formula & space group & system & functional & result & expt. \\
\hline
tetragonal TaRu$_3$Ge$_2$ & No. 123 & [001] axis strained uniaxially by +1.6% & PBEsol & a-axis lattice constant 2.976 Å; lattice constant c 9.604 Å; mass per unit volume 12.29 g/cc; average nearest-neighbor distance 2.604 Å; min. Ge–1NN distance 2.563 Å; largest Ge–ligand distance in the first coordination shell 2.610 Å & - \\
CaAl2Si2-type BaCd$_2$As$_2$ & - & at 0.5 GPa & r2SCAN & a-axis lattice constant 4.537 Å; lattice constant c 7.711 Å; mass per unit volume 6.186 g/cc; average nearest-neighbor distance 2.860 Å; min. As–1NN distance 2.747 Å; largest As–ligand distance in the first coordination shell 2.823 Å & BaCd2As2 (P-3m1) at ambient pressure: a = 4.492, c = 7.689 Å (powder X-ray diffraction) \\
trigonal Hf$_2$TiSe$_3$Te$_3$ & No. 156 & [11-20] axis strained uniaxially by +1.5% & r²SCAN+D3(BJ) & a-axis lattice constant 3.794 Å; lattice constant c 19.41 Å; mass per unit volume 6.971 g/cc; average nearest-neighbor distance 2.719 Å; min. Se–1NN distance 2.648 Å; largest Se–ligand distance in the first coordination shell 2.687 Å & - \\
tetragonal HfTiAu$_2$ & No. 99 & at 5 GPa & r2SCAN & a-axis lattice constant 3.379 Å; lattice constant c 6.140 Å; mass per unit volume 14.69 g/cc; average nearest-neighbor distance 2.764 Å; min. Hf–1NN distance 2.805 Å; largest Hf–ligand distance in the first coordination shell 3.379 Å & - \\
InAl3Sb4 & P-43m & at 2 GPa & r2SCAN & a-axis lattice constant 6.199 Å; mass per unit volume 4.759 g/cc; average nearest-neighbor distance 2.671 Å; min. In–1NN distance 2.774 Å; largest In–ligand distance in the first coordination shell 2.774 Å; change in cell volume -3.440 % & - \\
Ti3Ir2NiAl3 & P-62m & - & r2SCAN & a-axis lattice constant 7.112 Å; lattice constant c 3.021 Å; mass per unit volume 8.380 g/cc; average nearest-neighbor distance 2.547 Å; min. Al–1NN distance 2.405 Å; largest Al–ligand distance in the first coordination shell 2.405 Å & - \\
ZrTiTa2Mo6 & Amm2 & -1% biaxial strain in the (001) plane & r2SCAN & a-axis lattice constant 3.169 Å; b 4.590 Å; lattice constant c 22.66 Å; mass per unit volume 10.85 g/cc; average nearest-neighbor distance 2.724 Å; min. Mo–1NN distance 2.658 Å & - \\
NbPt2 & Immm & -0.8% biaxial strain in the (001) plane & r2SCAN & a-axis lattice constant 2.784 Å; b 3.938 Å; lattice constant c 8.575 Å; mass per unit volume 17.06 g/cc; average nearest-neighbor distance 2.784 Å; min. Nb–1NN distance 2.784 Å & NbPt2 (Immm): a = 2.801, b = 3.951, c = 8.459 Å (diffraction, on the paper's own axes) \\
YRhNiIn & Imm2 & - & r2SCAN & a-axis lattice constant 4.630 Å; b 4.631 Å; lattice constant c 6.554 Å; mass per unit volume 8.634 g/cc; average nearest-neighbor distance 2.836 Å; mean separation ⟨d⟩ between yttrium and its 8 closest neighbors 2.836 Å & - \\
trigonal lanthanum oxyselenide & No. 164 & at 0.5 GPa & r2SCAN & a-axis lattice constant 4.082 Å; lattice constant c 7.155 Å; mass per unit volume 6.253 g/cc; average nearest-neighbor distance 2.548 Å; min. O–1NN distance 2.402 Å; largest O–ligand distance in the first coordination shell 2.439 Å & La2O2Se (hexagonal La2O3 type, P-3m1) at ambient pressure: a = 4.07, c = 7.124 Å \\
monoclinic zirconium disulphide & No. 12 & - & r2SCAN & a-axis lattice constant 18.90 Å; b 3.714 Å; lattice constant c 5.951 Å; mass per unit volume 3.706 g/cc; average nearest-neighbor distance 2.540 Å; β (conventional cell) 90.73 ° & ZrS2 (P-3m1): density 3.82 g/cm³ (pycnometry) \\
trigonal Sc$_3$N$_2$ & No. 164 & - & r2SCAN & a-axis lattice constant 3.211 Å; lattice constant c 7.921 Å; mass per unit volume 3.824 g/cc; average nearest-neighbor distance 2.198 Å & - \\
rhombohedral ScGaZnO$_4$ & No. 160 & - & r2SCAN & a-axis lattice constant 3.271 Å; lattice constant c 25.52 Å; mass per unit volume 5.141 g/cc; average nearest-neighbor distance 1.964 Å; min. Zn–1NN distance 1.955 Å; largest Zn–ligand distance in the first coordination shell 1.987 Å & - \\
orthorhombic Rb$_2$AgBi & No. 63 & - & HSE06 & a-axis lattice constant 11.23 Å; b 8.615 Å; lattice constant c 6.714 Å; mass per unit volume 4.987 g/cc; average nearest-neighbor distance 3.301 Å & - \\
CrB-type vanadium monoboride & - & +2.4% (100) biaxial strain & r2SCAN & a-axis lattice constant 2.994 Å; b 8.197 Å; lattice constant c 3.028 Å; mass per unit volume 5.518 g/cc; average nearest-neighbor distance 2.032 Å; min. B–1NN distance 1.819 Å & VB (Cmcm): a = 3.06, b = 8.048, c = 2.972 Å (on the paper's own axes); unstrained VB (Cmcm): density 5.62 g/cm³ (X-ray density) \\
orthorhombic strontium hafnium oxide & No. 63 & - & r2SCAN & a-axis lattice constant 8.130 Å; b 8.225 Å; lattice constant c 8.183 Å; mass per unit volume 7.626 g/cc; average nearest-neighbor distance 2.183 Å; min. Sr–1NN distance 2.518 Å & SrHfO3 (orthorhombic perovskite, Pnma): density 7.6 g/cm³ \\
rutile tin(IV) oxide & - & [110] axis strained uniaxially by -0.8% & HSE06 & a-axis lattice constant 4.734 Å; lattice constant c 3.199 Å; mass per unit volume 6.982 g/cc; average nearest-neighbor distance 2.049 Å; min. O–1NN distance 2.043 Å; largest O–ligand distance in the first coordination shell 2.063 Å & unstrained SnO2 (cassiterite, P42/mnm): density 7 g/cm³ (synthetic); unstrained SnO2 (rutile, P42/mnm): a = 4.738, c = 3.188 Å (299 K, X-ray diffraction) \\
CoSi2 & I4/mcm & - & r2SCAN & a-axis lattice constant 5.434 Å; lattice constant c 4.804 Å; mass per unit volume 5.389 g/cc; average nearest-neighbor distance 2.372 Å; min. Si–1NN distance 2.372 Å; largest Si–ligand distance in the first coordination shell 2.436 Å & CoSi2 (cubic, Fm-3m): density 4.94 g/cm³ (theoretical density) \\
tetragonal Mg$_4$Zn$_3$O$_7$ & No. 139 & - & r2SCAN & a-axis lattice constant 2.990 Å; lattice constant c 29.69 Å; mass per unit volume 5.071 g/cc; average nearest-neighbor distance 2.098 Å; min. Zn–1NN distance 2.114 Å; largest Zn–ligand distance in the first coordination shell 2.172 Å & - \\
tetragonal AuNiSn$_4$ & No. 123 & - & r2SCAN & a-axis lattice constant 4.517 Å; lattice constant c 6.667 Å; mass per unit volume 8.918 g/cc; average nearest-neighbor distance 2.762 Å; mean separation ⟨d⟩ between gold and its 8 closest neighbors 2.878 Å & - \\
orthorhombic MgCd$_3$SeTe$_3$ & No. 25 & [010] axis strained uniaxially by +1% & r2SCAN & a-axis lattice constant 4.596 Å; b 4.559 Å; lattice constant c 12.63 Å; mass per unit volume 5.165 g/cc; average nearest-neighbor distance 2.757 Å; min. Cd–1NN distance 2.703 Å & - \\
rhombohedral SrNbO$_3$ & No. 167 & - & r2SCAN & a-axis lattice constant 5.712 Å; lattice constant c 13.93 Å; mass per unit volume 5.785 g/cc; average nearest-neighbor distance 2.155 Å & - \\
hexagonal Ti$_2$Al & No. 194 & - & r2SCAN & a-axis lattice constant 4.543 Å; lattice constant c 5.523 Å; mass per unit volume 4.128 g/cc; average nearest-neighbor distance 2.669 Å & - \\
tetragonal BeHgGeTe$_4$ & No. 82 & - & HSE06 & a-axis lattice constant 6.092 Å; lattice constant c 11.46 Å; mass per unit volume 6.186 g/cc; average nearest-neighbor distance 2.534 Å & - \\
tetragonal In$_4$GaP$_5$ & No. 82 & - & HSE06 & a-axis lattice constant 9.186 Å; lattice constant c 5.815 Å; mass per unit volume 4.629 g/cc; average nearest-neighbor distance 2.464 Å; min. Ga–1NN distance 2.385 Å; largest Ga–ligand distance in the first coordination shell 2.385 Å & - \\
AsSeCl & P3m1 & at 2 GPa & HSE06+D3 & a-axis lattice constant 3.654 Å; lattice constant c 5.855 Å; mass per unit volume 4.644 g/cc; average nearest-neighbor distance 2.596 Å; min. Se–1NN distance 2.553 Å; largest Se–ligand distance in the first coordination shell 2.553 Å & - \\
tetragonal Pd$_5$Sn$_7$ & No. 107 & - & r2SCAN & a-axis lattice constant 8.745 Å; lattice constant c 6.615 Å; mass per unit volume 8.948 g/cc; average nearest-neighbor distance 2.693 Å & - \\
monoclinic Sn$_5$GeSi$_4$C$_2$ & No. 8 & -1% (001) biaxial strain & r2SCAN & a-axis lattice constant 6.802 Å; b 11.64 Å; lattice constant c 6.891 Å; mass per unit volume 5.178 g/cc; average nearest-neighbor distance 2.167 Å; min. Ge–1NN distance 2.125 Å & - \\
tetragonal PtNi$_2$Ga & No. 119 & - & r2SCAN & a-axis lattice constant 3.751 Å; lattice constant c 7.117 Å; mass per unit volume 12.68 g/cc; average nearest-neighbor distance 2.585 Å & - \\
orthorhombic Na$_4$LiI$_5$ & No. 71 & - & HSE06 & a-axis lattice constant 4.499 Å; b 6.422 Å; lattice constant c 22.65 Å; mass per unit volume 3.722 g/cc; average nearest-neighbor distance 3.159 Å & - \\
cubic CaCu$_4$In & No. 216 & - & r2SCAN & a-axis lattice constant 7.186 Å; mass per unit volume 7.322 g/cc; average nearest-neighbor distance 2.677 Å; min. Cu–1NN distance 2.525 Å; largest Cu–ligand distance in the first coordination shell 2.556 Å & - \\
monoclinic InAlTe$_2$ & No. 8 & - & HSE06 & a-axis lattice constant 6.901 Å; b 12.70 Å; lattice constant c 6.869 Å; mass per unit volume 5.051 g/cc; average nearest-neighbor distance 2.767 Å; β (conventional cell) 119.9 ° & - \\